Simulation summary

| Compound | Symmetry | Case | Functional | Remark | Result | measured |
|---|---|---|---|---|---|---|
| Zn2PBr | #122 | uniaxially strained by -1% along [001] | GGA-PBEsol | - | strain-induced change in total energy 0.308 meV atom⁻¹; axial stress under uniaxial loading (tensile positive) -0.426 GPa | - |
| W-Rh compound W3Rh5 | #38 | pressurized to 6 GPa | r²SCAN | - | maximum distance from W to its first-shell neighbors 2.788 Å; volume change -1.837 % | - |
| Cd3MgS2Se2 | R3m | - | GGA-PBEsol | doubtful | static dielectric constant κ 9.5 | - |
| AuGaSSe | #186 | using the InGaSSe cell parameters | DFT-LDA | - | electronic density of states near the Fermi level (within about 0.2 eV) 0.648 states/eV per atom | - |
| Ta2VCN2 | #40 | - | DFT-LDA | doubtful: it includes the strain energy of another functional's geometry | enthalpy of formation -1.19 eV/atom | - |
| ordered SrSn2Te2.5S0.5 | #12 | - | DFT-LDA | - | calculated energy band gap 0.45 eV | - |
| nickel rhodium fluoride NiRhF6 | #148 | biaxially strained by -1.2% in the (0001) plane | DFT-LDA | - | total magnetic moment per atom 0.32 μ_B/atom | - |
| rock-salt InP | #225 | biaxially strained by +1% in the (110) plane | HSE | - | mean atomic volume 20.8 Å³ per atom | unstrained InP (F-43m): volume = 25.41 Å³/atom (diffraction) |
| francium palladium sulfide FrPdS2 | #63 | - | GGA-PBEsol | without LO-TO splitting | highest Γ-point phonon frequency 369 cm⁻¹ | - |
| barium strontium cadmium oxide BaSr2Cd2O5 | #12 | - | TM | - | calculated min. direct gap 1.852 eV | - |
| ordered Al0.75In0.25Se2 | #8 | - | r2SCAN+D3(BJ) | - | enthalpy of formation -0.67 eV/atom | - |
| SnSi4C5 | I-4m2 | - | r²SCAN | - | enthalpy of formation -0.07 eV/atom | - |